{"compound": "CaV₂O₆", "space_group": "C2/m, monoclinic", "system": "temperature: 300", "method": "Boltzmann equation in the hybrid HSE06", "average κL at 300 K (HSE06, BTE) [W m-1 K-1]": 3.55, "lowest principal lattice thermal conductivity (LTC) at 300 K from an HSE06 phonon BTE calculation [W m-1 K-1]": 1.80, "HSE06 Boltzmann-transport lattice thermal conductivity anisotropy (highest/lowest direction) at 300 K": 3.17, "mean frequency-normalised phonon linewidth at 300 K from HSE06 Boltzmann transport [%]": 3.79, "proportion of lattice thermal conductivity due to interband phonon tunnelling at 300 K (Boltzmann transport, HSE06) [%]": 11.80}
{"compound": "CdGaSbTe", "space_group": "R3m", "method": "QSGW", "Eg^dir (QSGW) [eV]": 0.82}
{"compound": "Bi₂₄Ta₂O₄₁", "space_group": "P222, orthorhombic", "method": "r2SCAN", "magnetic moment per atom [μB/atom]": 0.00}
{"compound": "Y₃Pt₄Ge₆", "space_group": "P2₁/m, monoclinic", "system": "(102̄) facet", "method": "r2SCAN", "surface energy γ [J/m2]": 1.22}
{"compound": "TaAl5", "space_group": "P6322", "system": "(21-30) surface", "method": "r2SCAN+rVV10", "work function Φ [eV]": 4.21}
{"compound": "Ca₃Mo₂O₇", "space_group": "Cc, monoclinic", "method": "r2SCAN+U+rVV10", "V/N [Å³/atom]": 12.6}
{"compound": "ZnBeTe₂", "space_group": "I4̄2d, tetragonal", "system": "temperature: 300", "method": "Boltzmann equation in r2SCAN", "directionally averaged lattice thermal conductivity κL at 300 K from the r2SCAN phonon BTE [W m-1 K-1]": 15.87, "lowest directional κL at 300 K (r2SCAN) [W m-1 K-1]": 15.05, "lattice thermal conductivity anisotropy κ_max/κ_min at 300 K (r2SCAN)": 1.08, "mean fractional phonon linewidth ⟨Γ/ω⟩ at T = 300 K from r²SCAN [%]": 0.5, "fractional contribution of intermode tunnelling to κph at T = 300 K from the phonon Boltzmann equation in r2SCAN [%]": 0.93}
{"compound": "BaTiSe3", "space_group": "P63/mmc", "system": "(21-30) surface", "method": "r2SCAN+rVV10", "surface energy γ [J/m2]": 0.48}
{"compound": "Pt₃Bi₂Se₂", "space_group": "I2₁3, cubic", "method": "r2SCAN", "shear modulus [GPa]": 15, "Young's modulus [GPa]": 41}
{"compound": "Sc₅O₅N", "space_group": "C2/m, monoclinic", "method": "r2SCAN", "intraband plasma energy at the r2SCAN level [eV]": 4.28, "line resistivity at 8 nm linewidth and 300 K (square cross-section, r2SCAN) [μΩ-cm]": 25.3, "phonon contribution to the electrical resistivity at 77 K (Ziman formula) [μΩ-cm]": 0.72, "τ_Drude (300 K, r2SCAN) [fs]": 13.8, "temperature coefficient of the phonon-limited resistivity at 300 K in r2SCAN [% per K]": 0.489, "maximum-to-minimum directional resistivity ratio from the r²SCAN functional": 1.80}
{"compound": "Lu₂MgS₄ thiospinel", "experiment": "volume = 23.44 Å³/atom (diffraction)", "method": "HSE06", "V/N [Å³/atom]": 23.6}
{"compound": "cubic double perovskite Sr₂AlSbO₆", "method": "HSE06", "computed band gap [eV]": 4.23}
{"compound": "AgInTe2", "space_group": "I-42d", "experiment": "band gap = 0.96 eV", "method": "HSE06+D3", "computed band gap [eV]": 1.12}
{"compound": "monoclinic La₂SiO₅", "method": "r2SCAN", "r2SCAN-calculated ε_inf": 3.63}
{"compound": "A15 V₃Sb", "space_group": "Pm3̄n, cubic", "method": "r2SCAN", "magnetic moment per atom [μB/atom]": 0.00}
{"compound": "Al3BN4", "space_group": "Cm", "method": "r2SCAN with the gap of HSE06, with independent particles", "film k at 365 nm": 0.00, "film refractive index at 365 nm": 2.15}
{"compound": "eta-TiNi3", "space_group": "P63/mmc", "method": "r2SCAN, for the best-conducting or the mean polarisation", "remark": "above a zero of ε1 at 0.25 eV that is too damped to count", "first plasmon energy Ep (best-conducting or mean polarisation) [eV]": 10.80}
{"compound": "ScZrNi₂SnSb", "space_group": "R3m, rhombohedral", "method": "r2SCAN", "bulk elastic modulus [GPa]": 121}
{"compound": "NaHgF₃", "space_group": "Pnma, orthorhombic", "method": "rev-vdW-DF2", "V/N [Å³/atom]": 15.2}
{"compound": "NiSnBr₆", "space_group": "P3̄1c, trigonal", "system": "temperature: 300", "method": "Boltzmann equation in PET-OMat, on a structure that the potential relaxed and DFT didn't", "mean frequency-normalised phonon linewidth at 300 K from MLIP-based Boltzmann transport [%]": 3.08, "proportion of lattice thermal conductivity due to interband phonon tunnelling at 300 K (Boltzmann transport, machine-learned interatomic potential) [%]": 3.92, "4ph share of the total scattering rate of heat-carrying phonons at 300 K (phonon BTE with an ML potential) [%]": 7.5, "thermal-conductivity-weighted median phonon mean free path at 300 K from the BTE with a machine-learning interatomic potential [nm]": 44.3}
{"compound": "Sr₃Al₂O₆", "space_group": "R3̄, rhombohedral", "experiment": "Sr3Al2O6 (phase not stated): refractive index = 1.728 (at 589 nm)", "method": "PBE0, of the electrons alone, at long wavelengths", "birefringence": 0.014, "refractive index n": 1.704}
{"compound": "BaCoO₂", "space_group": "P3₁21, trigonal", "method": "mBJ", "computed difference between the lowest direct gap and the fundamental band gap in mBJ [eV]": 0.00}
{"compound": "MgZn₂BeO₄", "space_group": "I4̄2m, tetragonal", "method": "r2SCAN", "calculated density [g/cm3]": 4.57, "energy above the convex hull of competing phases [meV atom⁻¹]": 76, "cohesive energy per atom [eV/atom]": 4.69}
{"compound": "Bi₄Al₂S₉", "space_group": "P3̄c1, trigonal", "method": "r2SCAN+rVV10", "maximum directional lattice thermal conductivity at 300 K from the Boltzmann transport equation with r2SCAN [W m-1 K-1]": 1.43}
{"compound": "Ba₂VCl₆", "space_group": "P2₁/c, monoclinic", "method": "r2SCAN", "bulk elastic modulus [GPa]": 25}
{"compound": "CuMgInTe3", "space_group": "Cm", "method": "HSE06", "largest eigenvalue of the κl tensor at 300 K (HSE06 + BTE) [W m-1 K-1]": 6.91}
{"compound": "SrAlSiN₃", "space_group": "P2₁, monoclinic", "method": "AMSET without the carriers' screening of phonons (r2SCAN's bands fitted to HSE06's, with spin-orbit coupling)", "relative contribution of polar optical phonons to hole scattering in the pure crystal at 600 K [%]": 97, "best-to-worst-axis S²σ ratio at 600 K from AMSET, at the hole concentration that maximises the best-axis S²σ": 3.5, "doping-optimised p-type AMSET power factor along the most favourable axis at 600 K [μW/(cm K²)]": 5.5, "AMSET-predicted p-type electrical conductivity at a carrier density of 10¹⁹ cm⁻³ and T = 600 K [S/cm]": 8, "μh (p = 10¹⁹ cm⁻³, 600 K, AMSET) [cm² V⁻¹ s⁻¹]": 5}
{"compound": "Y₂MgGe₂", "space_group": "P4/mbm, tetragonal", "method": "anisotropic Eliashberg theory in r2SCAN", "r2SCAN superconducting critical temperature from the anisotropic Eliashberg equations with any spin–orbit coupling (SOC) correction applied [K]": 0.0}
{"compound": "Fe₆Ge₂B", "space_group": "P6̄2m, hexagonal", "method": "Meep, on r2SCAN", "contrast for dense lines and spaces on the mask [%]": 94.4, "best focus (BF) difference between two pitches on the photomask [nm]": 7.2}
{"compound": "Y10In3Bi3", "space_group": "P-62m", "system": "wavelength: 633, thickness: 10", "method": "PBEsol, for the best-conducting or the mean polarisation", "remark": "above a zero of ε1 at 0.42 eV that is too damped to count", "first plasmon energy Ep (best-conducting or mean polarisation) [eV]": 12.66}
{"compound": "Sc₄SiSe₃", "space_group": "I4/mmm, tetragonal", "method": "linear response in r2SCAN", "r2SCAN e-ph coupling parameter λ (incl. SOC correction, if any)": 0.28}
{"compound": "PbMn₂O₆", "space_group": "P3̄1m, trigonal", "system": "temperature: 300, mass of: Pb, mass: 55.0", "method": "Boltzmann equation in r2SCAN+U, with Pb's mass set to 55", "remark": "without scattering by spins", "κl,avg (300 K, BTE, r2SCAN+U, mass of one element modified) [W m-1 K-1]": 23.55, "largest eigenvalue of the κl tensor at 300 K (Peierls–Boltzmann equation, r2SCAN+U, mass of one species rescaled) [W m-1 K-1]": 25.88, "lattice thermal conductivity along the least conductive direction at 300 K (BTE, r2SCAN+U, atomic mass of one element modified) [W m-1 K-1]": 18.89, "lattice thermal conductivity anisotropy ratio κ_max/κ_min at 300 K (BTE, r2SCAN+U, one element's mass changed)": 1.37, "average isotopically pure lattice thermal conductivity at 300 K (BTE, r2SCAN+U, atomic mass of one element modified) [W m-1 K-1]": 23.59, "κ_lat(300 K) along the a axis from the BTE with r2SCAN+U force constants and mass substitution on one element [W m-1 K-1]": 25.88}